Calculated properties

SrCo2As2O8 in I41cd / r2SCAN+U / atomic volume: 12.1 Å3/atom; vs measured: SrCo2As2O8 (P-1): volume 12.70 Å³/atom (diffraction)
AlRh2Ge2(01-11) surface in P-3m1 / DFT-r2SCAN / surface energy σ: 1.21 J/m²
Sr2Zn3O5 in Immm / DFT-HSE06 / E_f: -1.94 eV atom⁻¹
Mn5Fe in P-3m1, (01-12) surface / DFT-r2SCAN / E_vac − EF: 4.28 eV
claudetite (As2O3) / r2SCAN, of the electrons alone, at long wavelengths / linear birefringence: 0.122 / RI: 1.953; vs measured: size of the birefringence 0.14 (claudetite, greatest minus least index), refractive index 1.92 (claudetite)
ordered Mg0.5Cd0.5SnP2 in I-4 / DFT-HSE06 / atomic volume: 25.2 Å3/atom
In2Ca3O6(010) surface in Pbam / DFT-r2SCAN / IP: 5.85 eV
NiSi64 in R-3m, Li on Ni's site / a hydrogen-like model (on r2SCAN's band mass) (remark: a hydrogen-like estimate) / donor level below the CBM: 0.05 eV / depth of the defect's deepest level from the nearer band edge: 0.05 eV
ZnNiZr4(310) surface in I422, NSP calculation / DFT-r2SCAN / surface energy σ: 1.77 J/m²
IrSr2 in P-3m1 / optB86b-vdW / atomic volume: 36.4 Å3/atom
Cu8GeSe6 in Pmn21 / the study of doping limits (r2SCAN, against HSE06's band edges) / n-type doping limit (E_CBM − EF): 0.61 eV
PdAl in P213 / DFT-r2SCAN / shear modulus μ: 73 GPa / elastic modulus (E): 191 GPa
InScS3 in Cmc21 / G0W0 with the Bethe-Salpeter equation (from r2SCAN) (remark: estimated for the indirect exciton, with the direct one at 3.16 eV) / computed optical band gap (G0W0-BSE): 3.06 eV
Fe2Tc3Si3 in P63/mcm / DFT-r2SCAN / net magnetic moment μ: 0.00 μ_B/atom
Ti2AsPo2 in R-3m / r2SCAN+rVV10 / mass per unit volume: 8.02 g/cm^3 / energy relative to competing phases: -16 meV atom⁻¹ / cohesive energy per atom: 4.33 eV atom⁻¹ / D(EF): 0.48 per eV per atom
CdSb4Se7 in P-3m1 / the study of doping limits (r2SCAN+rVV10, against HSE06's band edges) / n-type doping limit (E_CBM − EF): 0.16 eV / p-type pinning level E_pin − E_VBM: 0.02 eV / lower of the n-type and p-type doping limits: 0.02 eV
InGaN2 in I-42d / DFT-r2SCAN / computed VBM–CBM gap: 0.77 eV; vs measured: In0.5Ga0.5N (alloy, wurtzite, P63mc): band gap 1.75 eV (film, 295 K, optical absorption)
BaAgP in P63/mmc, (10-12) surface / the study of adsorption in HSE06+D4 (starting from r2SCAN's structures) / E_ads(O) from HSE06+D4: -0.36 eV / E_ads(S) from HSE06+D4: -1.40 eV / E_ads(O) − E_ads(S) (HSE06+D4): 1.036 eV
Li3CuAg4 in I4/mmm, (116) surface / DFT-r2SCAN / E_vac − EF: 3.38 eV
Bi6Ca4O13 in Amm2, F in an interstitial position / the study of a defect (r2SCAN, against HSE06's band edges) / E_form (mid-gap Fermi level, growth conditions favoring the defect): 0.68 eV / formation energy of the interstitial with the Fermi level at midgap, referenced to the pure element: -3.02 eV
stannite CdAg2GeSe4 in I-42m / r2SCAN+rVV10 / energy separation to the next conduction band at the CBM: 2.24 eV / minimum splitting between the top two valence bands near the VBM: 0.00 eV / effective hole mass mh* along the direction of smallest mass: 0.68 mₑ / highest hole effective mass in any crystal direction: 0.72 mₑ / depth of the highest opposite-spin valence state below the valence band maximum: 0.00 eV / splitting between the top two valence bands at the VBM: 0.00 eV
Ga3ZnTi4 in Fmmm / DFT-r2SCAN / shear modulus μ: 69 GPa / elastic modulus (E): 176 GPa
VNi16Sr15O48 in P1 / r2SCAN+U / E_f: -1.83 eV atom⁻¹
Ti2Pb3O7 in I4/mmm / vdW-DF-cx / net magnetic moment μ: 0.00 μ_B/atom
RhGeTe in Pbca / DFT-r2SCAN / mass per unit volume: 8.45 g/cm^3 / energy relative to competing phases: -51 meV atom⁻¹ / cohesive energy per atom: 4.38 eV atom⁻¹
AuLa4Si5O18 in P1 / DFT-HSE06 / computed VBM–CBM gap: 2.48 eV
AuScO2 in P63/mmc / HSEsol / atomic volume: 13.4 Å3/atom
ZnMo(110) surface in Fd-3m / DFT-r2SCAN / E_vac − EF: 4.38 eV
AlZr2C MAX phase(10-10) surface in P63/mmc / DFT-PBEsol / surface energy σ: 1.84 J/m²
NaRbS2O7 in P-1 / DD-r2SCANH with spin-orbit coupling / Eg^dir − Eg (DD-r2SCANH): 0.03 eV
Ir4Mn in I4/m / r2SCAN, from the Fermi surface / average plasma frequency ωp: 3.84 eV
Fe2YSiC in Cmcm / r2SCAN+rVV10 / E_f: -0.46 eV atom⁻¹